Computed values

compound	symmetry	system	theory	remark	result	experiment
Cu$_{3}$NaS$_{2}$	#166	-	PBEsol	-	ΔH$_{f}$ -0.30 eV per atom	-
Co$_{7}$V$_{5}$	#12	-	PBEsol	-	crystallographic density D$_{x}$ 8.400 g/cm^3; ⟨d$_{NN}$⟩ 2.428 Å; lattice parameter a 7.914 Å; cell length b 3.492 Å; unit-cell parameter c 10.01 Å; β (conventional cell) 107.4 deg	-
GaBN$_{2}$	#160	-	HSE06	-	m$_{e}$* 0.42 m_e	-
Cd$_{2}$SnPbP$_{3}$Bi	#1	-	PBEsol	-	ΔH$_{f}$ 0.08 eV per atom	-
C$_{3}$H$_{20}$N$_{4}$S$_{10}$	#42	-	HSE06+D3(BJ)	-	calculated E$_{g}$^dir 2.456 eV	-
Cu$_{9}$Se$_{8}$	#225	-	HSE06	-	calculated band gap 0.00 eV	-
InLuTe$_{3}$	#36	-	HSE06+D3(BJ)	-	calculated band gap 1.43 eV	-
VNiLa$_{2}$O$_{6}$	#148	-	PBEsol	not the ground state	cell volume per atom 11.5 Å3/atom	-
Fr2HfH6	P-3m1	-	HSE06	-	calculated band gap 3.33 eV	-
PbSn4HgSe6	P2/m	-	HSE06	doubtful: it includes the strain energy of another functional's geometry	ΔH$_{f}$ -0.37 eV per atom	-
VFe2Al	Fm-3m	-1% biaxial strain in the (001) plane	r2SCAN	without LO-TO splitting	maximum zone-center phonon frequency (no LO-TO splitting) 405 cm-1	-
AlZn$_{5}$Ag$_{4}$	#123	-	HSE06	-	calculated band gap 0.00 eV	-
CdZnGeSe4	I-4	-	r2SCAN	-	m$_{e}$* 0.16 m_e	-
Co2MgSi	Fm-3m	-	LDA	-	elastic constant C$_{44}$ 118.9 GPa; Hill-averaged Poisson ratio 0.279; longitudinal sound velocity v$_{l}$ (polycrystalline) 7.167 km/s; transverse wave speed c$_{T}$ in a polycrystalline solid 3.969 km/s; elastic Debye temperature θ$_{D}$ 594.8 K	-
L12 Co$_{3}$Ti	#221	uniaxially strained by +2.4% along [111]	LDA	doubtful	E$_{strained}$ − E$_{unstrained}$ 7.962 meV/atom; uniaxial normal stress (compression negative) 9.933 GPa	-
TiCo2Al2	R3m	-	EAM (force field)	doubtful: it relaxed to a cell whose proportions differ from the given one's by over 8%	lowest ω$_{opt}$(Γ) (< 0 if imaginary) 67.38 cm-1	-
Sr2LuBiO6	C2/m	-	MACE-MPA-0 (machine-learned potential)	-	polycrystalline shear modulus in the Voigt-Reuss-Hill approximation 63.34 GPa; Young's modulus (Voigt–Reuss–Hill average) 162.5 GPa; Hill-averaged Poisson ratio 0.282; longitudinal sound velocity v$_{l}$ (polycrystalline) 5.362 km/s; transverse wave speed c$_{T}$ in a polycrystalline solid 2.952 km/s; elastic Debye temperature θ$_{D}$ 397.5 K	-
MgPtPd2	P4/mmm	-	PET-OMat-S (machine-learned potential)	-	lowest ω$_{opt}$(Γ) (< 0 if imaginary) 117.5 cm-1	-
cubic Mg$_{2}$Ge	-	-	SevenNet-0 (machine-learned potential)	-	longitudinal sound velocity v$_{l}$ (polycrystalline) 4.947 km/s; transverse wave speed c$_{T}$ in a polycrystalline solid 2.568 km/s; elastic Debye temperature θ$_{D}$ 305.3 K	Debye temperature 363 K (300 K)
C30H12O4	P-1	at 2 GPa	HSE06+D3(BJ)	-	calculated band gap 1.75 eV	C30H12O4 (P-1): optical gap 2.2 eV (film, UV-vis absorption onset)
C$_{14}$H$_{12}$Ag$_{2}$F$_{6}$N$_{4}$O$_{4}$	#2	-	DD-PBE0	-	calculated band gap 6.06 eV	-
TlAs$_{2}$	#191	-	TPSS	-	cell volume per atom 23.0 Å3/atom	-
In2B2PAs3	Cm	+0.75% biaxial strain in the (010) plane	HSE06	-	calculated E$_{g}$^dir 0.448 eV	-
PbCdTe2	P4/mmm	-	PET-OMat-S (machine-learned potential)	-	cell volume per atom 29.9 Å3/atom	-